DFT results

Formula & Space group & System & experiment & Functional & Remark & Result \\
\hline
LiCo2C2O7 & Cc & - & - & PBE+U & - & net magnetization 0.08 μB/atom \\
In2Al2PBi3 & Pmm2 & under +2.25% shear between [001] and [100] & - & PET-MAD-S 1.6 (machine-learned potential) & - & strain energy 1.354 meV atom⁻¹; shearing stress (τ) 0.635 GPa \\
K2ZrWS6 & P4/mmm & - & - & PET-MAD-S 1.6 (machine-learned potential) & without LO-TO splitting & highest phonon wavenumber at q = 0 (without LO–TO splitting) 416 1/cm \\
rock-salt SiC & Fm-3m & - & SiC (R3m): volume = 10.33 Å³/atom (diffraction) & PBE+D3(BJ) & - & volume 8.2 Å^3/atom \\
CsCl-type MgPd & Pm-3m & - & volume = 15.78 Å³/atom (diffraction) & LAK & - & volume 16.5 Å^3/atom \\
Ag4AsH & R-3m & - & - & GGA-PBEsol & - & volume 15.3 Å^3/atom \\
Fe11ZnO16 & P-4m2 & - & - & PBE+U & - & cell length a 6.118 Å; length of lattice vector c 8.504 Å \\
cobalt monoboride (CoB) & Pnma & - & - & AM05 & doubtful: it includes the strain energy of another functional's geometry & enthalpy of formation -0.48 eV per atom \\
Sb2B3N5 & R3m & at 2.5 GPa & - & GGA-PBEsol & - & volume 9.3 Å^3/atom \\
cuprostibite (dicopper antimonide) & - & - & a = 3.97, c = 6.07 Å (γ (C38)), density = 8.339 g/cm³ & GGA-PBE & - & cell length a 4.035 Å; length of lattice vector c 6.150 Å; density ρ 8.255 g/cm3; average nearest-neighbour interatomic distance 2.620 Å \\
defect chalcopyrite cadmium indium telluride & - & under uniaxial strain of -0.8% in the [001] direction & unstrained CdIn2Te4 (I-4): band gap = 1.26 eV & GGA-PBE & - & calculated VBM–CBM gap 0.80 eV \\
SnGe9 & Imm2 & at 2 GPa & - & GFN1-xTB (tight binding) & - & density of states within about 0.2 eV of the Fermi energy 0.033 states/eV per atom \\
D03 triiron aluminide & - & - & bulk modulus = 144 GPa (single crystal, single-crystal elastic constants) & GGA-PBE & - & compression modulus 171 GPa \\
Mg3Zn5O8 & Pm & - & - & PET-MAD-S 1.6 (machine-learned potential) & - & volume 12.3 Å^3/atom \\
lanthanum tantalate (LaTaO4) & P-4m2 & - & - & HSEsol & - & calculated VBM–CBM gap 3.49 eV \\
CdHfCl6 & R-3m & - & - & LDA & - & hole effective mass (harmonic mean over directions) 3.713 m₀ \\
MoSSe & P-6m2 & - & - & GLLB-SC & - & effective mass of electrons 0.58 m₀ \\
ordered Ba0.5Sr0.5HfO3 & P4/mmm & - & - & GGA-PBEsol & - & cell length a 4.125 Å; length of lattice vector c 8.249 Å; density ρ 8.020 g/cm3; average nearest-neighbour interatomic distance 2.224 Å \\
NiZrP2 & P4/nmm & - & - & GGA-PBE & - & c33 245.1 GPa; c44 80.85 GPa; polycrystalline Poisson's ratio ν (Hill average) 0.279; speed of sound (longitudinal, polycrystalline) 6.568 km s⁻¹; polycrystalline shear wave velocity 3.634 km s⁻¹; elastic-constant Debye temperature TD 493.1 K \\
β-gallium oxide & - & +3% (001) biaxial strain & - & GGA-PBE & - & strain energy 18.54 meV atom⁻¹; direction-averaged in-plane stress σip (positive for tension) 9.050 GPa \\
Ag2CoSn & Pm & - & - & GGA-PBEsol & - & mean Co-site bond distance (CN = 12) 2.828 Å \\
RuNbO4 & Cmmm & +1% biaxial strain in the (001) plane & - & GGA-PBEsol & - & net magnetization 0.12 μB/atom \\
SnGe2SeTe2 & P3m1 & - & - & PET-OMat-S (machine-learned potential) & - & volume 28.5 Å^3/atom \\
ordered MgS0.875Se0.125 & P3m1 & +1% [0001] uniaxial strain, lateral dimensions fixed & - & r²SCAN & - & effective mass of electrons 0.27 m₀ \\